First-principles data

[revTPSS] zinc-blende GaAs(1 1 0), 4.0 Å thin film: ionisation energy = 5.2 eV [experiment: ionisation energy 5.56 eV ((110) face)]
[DFT (PBE)] Cd5S3SeTe(11-20) (R3m), 6.4 Å thin film: ionisation energy = 5.5 eV
[DFT-LDA] Zr2TiSe6 (C2/m), sheet, 1 layer: ionisation energy = 5.6 eV
[DFT (PBE)] BiSb(0 1 0) (P21/m), 11.2 Å thin film: ionisation energy = 4.5 eV
[HSE06@PBE] stishovite (SiO2) (P42/mnm), (001) surface, 12.1 Å film: ionisation energy = 8.2 eV [experiment: SiO2 (amorphous): ionisation energy 9.4 eV]
[PW91] ordered PbS0.8Se0.2(1 0 0) (C2/m), 18.5 Å thin film: ionisation energy = 4.6 eV
[DFT (PBE)] orthorhombic ZnSb(0 1 0) (Pbca), 3.8 Å thin film: ionisation energy = 4.6 eV
[DFT (PBEsol)] TiO2(B) (C2/m), (0 0 1) surface plane, 12.7 Å thin film: ionisation energy = 7.0 eV [experiment: TiO2 (P42/mnm): ionisation energy 7.36 eV (single crystal, (001) face, photoelectron spectroscopy)]
[DFT (PBE)] trirutile MgSb2O6(1 0 0), 7.1 Å thin film: ionisation energy = 8.2 eV
[DFT (PBEsol)] WS2, v(W)⁰ in a sheet, 36 atoms per supercell: ionisation energy = 5.6 eV
[PBEsol+D3(BJ)] ordered Mg0.5Cd0.5Cl2 (C2/m), 2D form, N = 3 layers: ionisation energy = 7.9 eV
[DFT (PBEsol)] HfPtS4 (P2/m), sheet, 2 layers (remark: doubtful: the cells may differ in a second way, such as a distortion that only some of them made, so their differences needn't come from the stated change): ionisation energy = 6.2 eV
[DFT (PBEsol)] In2BAs3 (P3m1), (11-20) surface, 8.1 Å film: ionisation energy = 4.8 eV
[DFT (PBEsol)] ordered PbSe0.25S0.75, 2D form (remark: doubtful): ionisation energy = 4.4 eV
[PBEsol+D3] InGaSb2 (P3m1), (11-20) surface, 4.5 Å film: ionisation energy = 5.0 eV
[r2SCAN meta-GGA] ordered Sc0.5Al0.5N(1 1 0) (P4/mmm), 19.3 Å thin film: ionisation energy = 3.7 eV
[DFT-LDA] YN(0 0 1) (Fm-3m), 7.2 Å thin film: ionisation energy = 3.4 eV
[DFT (PBEsol)] InAl2N2As(11-20) (P3m1), 7.0 Å thin film: ionisation energy = 4.7 eV
[DFT (PBE)] ordered WSe0.25S1.75, v(S)⁰ (site 1 of 3) in a sheet, 36 atoms per supercell (remark: doubtful): ionisation energy = 5.6 eV
[BLYP] GeSc2SeTe3 (Imm2), (010) surface, 8.8 Å film: ionisation energy = 4.2 eV
[HSE06@PBE] ordered Hf0.5Zr0.5O2(0 1 0) (Pc), 5.0 Å thin film: ionisation energy = 8.4 eV
[r2SCAN+D3(BJ)] CaH2O2 (P-3m1), 2D form, N = 2 layers: ionisation energy = 5.1 eV
[PBE+rVV10L] scheelite-type ZrSiO4(0 0 1), 10.6 Å thin film: ionisation energy = 7.4 eV
[r2SCAN meta-GGA] rutile GeO2 (P42/mnm), (110) surface, 12.5 Å film: ionisation energy = 8.3 eV
[DFT-LDA] Al2CS(11-20) (P3m1), 6.9 Å thin film: ionisation energy = 5.1 eV
[r2SCAN+rVV10] Bi4Sb2STe8 (C2/m), 2D form, N = 2 layers: ionisation energy = 5.2 eV
[PBE+D3+SOC] ordered Sn0.5Ge0.5Se2, 2D form: ionisation energy = 5.8 eV
[PBE+D3] ordered GaSe0.5S0.5 (Cm), 2D form, N = 4 layers (remark: doubtful): ionisation energy = 5.1 eV
[BLYP] YNbO4 (P2/c), (001) surface, 10.5 Å film: ionisation energy = 7.0 eV
[PBE0@PBE] BN (P-6m2), 2D form, N = 3 layers: ionisation energy = 7.0 eV
[HSE06@PBE] GaP, slab model of the (110) surface, roughly 12 angstroms thick: ionisation energy = 5.8 eV
[DFT (PBE)] SnGe2 (P-3m1), (11-20) surface, 6.4 Å film, hydrogen-capped: ionisation energy = 4.7 eV